{"compound": "monoclinic lanthanum aluminum lutetium oxide (La₂AlLuO₆)", "space_group": "Pm, monoclinic", "method": "PBE", "minimum first-shell coordination distance d_min of La [Å]": 2.341, "distance from La to its farthest first-shell neighbor [Å]": 2.573}
{"compound": "hexagonal scandium indium oxide (ScInO₃)", "space_group": "P6₃/mmc, hexagonal", "system": "biaxial ε∥ = +3%, (101̄0) plane", "method": "PBEsol", "volume per atom [Å^3/atom]": 13.2}
{"compound": "orthorhombic ZnSiO₃", "space_group": "Ibam, orthorhombic", "system": "biaxial ε∥ = -2%, (100) plane", "method": "PBEsol", "CBM effective mass [m_0]": 0.46}
{"compound": "rhombohedral barium niobium bismuth oxide (BaNb₂Bi₂O₁₁)", "space_group": "R3̄m, rhombohedral", "system": "in the BaNb₂V₂O₁₁ lattice", "method": "PBEsol", "theoretical minimum direct band gap [eV]": 1.017}
{"compound": "hexagonal Ni-Ag compound NiAg", "space_group": "P6̄m2, hexagonal", "method": "revPBE", "K0 [GPa]": 124}
{"compound": "orthorhombic Ge₂SiC", "space_group": "Pmm2, orthorhombic", "method": "PBEsol", "volume per atom [Å^3/atom]": 16.7}
{"compound": "tetragonal mercury bismuth titanium oxide (HgBi₂TiO₆)", "space_group": "P4mm, tetragonal", "system": "6 GPa", "method": "PBE+D3(BJ)", "volume per atom [Å^3/atom]": 14.2}
{"compound": "tetragonal magnesium lead oxide (MgPbO₂)", "space_group": "P4mm, tetragonal", "method": "rev-vdW-DF2", "min. optical phonon freq. at Γ (imag. as negative) [cm^-1]": 179.8}
{"compound": "Cu2O", "space_group": "Cmcm", "measured": "Cu2O (Pn-3m): volume 12.96 Å³/atom (diffraction)", "method": "r²SCAN", "volume per atom [Å^3/atom]": 13.1}
{"compound": "trigonal tantalum niobium carbide (TaNbC)", "space_group": "P3m1, trigonal", "system": "biaxial ε∥ = +1.5%, (0001) plane", "method": "LDA", "density of states N(E) averaged over approximately EF ± 0.2 eV [states/eV per atom]": 0.356, "E(ε) − E(0) [meV atom⁻¹]": 10.98, "average in-plane stress (tensile positive) [GPa]": 8.080}
{"compound": "orthorhombic ordered Si₀.₅Sn₀.₅", "space_group": "Imm2, orthorhombic", "method": "PET-MAD-S 1.6 (machine-learned potential)", "E_form [eV atom⁻¹]": 0.16}
{"compound": "MgSnO2", "space_group": "P4mm", "method": "rev-vdW-DF2", "volume per atom [Å^3/atom]": 18.0}
{"compound": "β-Li3N", "space_group": "P63/mmc", "system": "+2.25% biaxial strain in the (10-10) plane, other dimensions held", "method": "r2SCAN+D3(BJ)", "theoretical minimum direct band gap [eV]": 2.761}
{"compound": "Ti", "space_group": "Fm-3m", "measured": "Ti (hexagonal, P63/mmc): bulk modulus 105 GPa", "method": "r2SCAN+rVV10", "K0 [GPa]": 116}
{"compound": "rhombohedral ordered HgSe₀.₂₅Te₀.₇₅", "space_group": "R3m, rhombohedral", "method": "PBE", "min. optical phonon freq. at Γ (imag. as negative) [cm^-1]": 16.72}
{"compound": "rhombohedral lanthanum hafnium zirconium oxide (La₄HfZr₂O₁₂)", "space_group": "R3̄, rhombohedral", "system": "uniaxially strained by -1% along [112̄0]", "method": "PBEsol", "average transverse strain [%]": 0.349}
{"compound": "rhombohedral ordered AlP₀.₅As₀.₅", "space_group": "R3m, rhombohedral", "method": "r²SCAN", "remark": "without LO-TO splitting", "highest-frequency Γ mode without LO–TO splitting [cm^-1]": 422}
{"compound": "tetragonal Mn-Al compound Mn₃Al", "space_group": "I4/mmm, tetragonal", "system": "biaxial ε∥ = +1%, (001) plane", "method": "r²SCAN", "remark": "doubtful", "volume per atom [Å^3/atom]": 13.5}
{"compound": "orthorhombic ordered Cd₀.₅Zn₀.₅S₀.₅Se₀.₅", "space_group": "Pmm2, orthorhombic", "method": "r²SCAN", "volume per atom [Å^3/atom]": 23.8}
{"compound": "hexagonal ScH₃O₃", "space_group": "P6₃/m, hexagonal", "method": "PBE", "theoretical minimum direct band gap [eV]": 4.447}
{"compound": "monoclinic PtNi₃GeSi₃", "space_group": "Pm, monoclinic", "method": "PBE", "density of states N(E) averaged over approximately EF ± 0.2 eV [states/eV per atom]": 0.329}
{"compound": "FePtPdNi", "space_group": "Pmmm", "system": "-1% uniaxial strain along [001]", "method": "PET-OMat-S (machine-learned potential)", "E(ε) − E(0) [meV atom⁻¹]": 0.636, "uniaxial tensile stress (negative in compression) [GPa]": -1.509}
{"compound": "tetragonal indium aluminum fluoride (InAl₂F₉)", "space_group": "P4/mmm, tetragonal", "system": "1.5 GPa", "method": "mBJ", "CBM effective mass [m_0]": 0.78}
{"compound": "GeSb₂Se₂Te₂", "system": "2D slab", "method": "rev-vdW-DF2", "ionization potential [eV]": 5.05}